Computed values

ordered In₀.₂₅Al₀.₅Ga₀.₂₅P₀.₂₅As₀.₇₅ [Pm] by PBE => cell volume per atom 24.3 Å³/atom
ScGaO₃ [Cm], (010) in-plane biaxial strain of -2.4% by r2SCAN => cell volume per atom 10.9 Å³/atom
ordered Cd₀.₅Zn₀.₅O [P3m1], (101̄0) in-plane biaxial strain of +1.5% by SevenNet-l3i5 (machine-learned potential) => cell volume per atom 14.8 Å³/atom
AuGa₃ [Amm2], (001) in-plane biaxial strain of +4.5% by PBEsol => cell volume per atom 18.4 Å³/atom
ferroelectric NaNO₂, [010] axis strained uniaxially by +1% by PBEsol+D3 => cell volume per atom 12.9 Å³/atom; vs measured: unstrained NaNO2 (Imm2): volume 13.00 Å³/atom (30 K, diffraction)
GeC [P3m1], -3% biaxial strain in the (0001) plane by MACE-MPA-0 (machine-learned potential) => cell volume per atom 11.8 Å³/atom
Tb2MnSbO7 [Imma] by PBE+U => cell volume per atom 12.6 Å³/atom
HfOS [P2₁3] by PBEsol => cell volume per atom 15.1 Å³/atom
KNaPt4Se3S3 [Cm], +0.8% biaxial strain in the (001) plane by PBE => cell volume per atom 24.4 Å³/atom
TiNbH4 [R-3m] by PBEsol => cell volume per atom 7.3 Å³/atom
CoNi₇Si₃Ge [Pm] by PBEsol => cell volume per atom 10.8 Å³/atom
ordered Si₀.₅Sn₀.₅ [Pm3̄m] by optB88-vdW => cell volume per atom 22.8 Å³/atom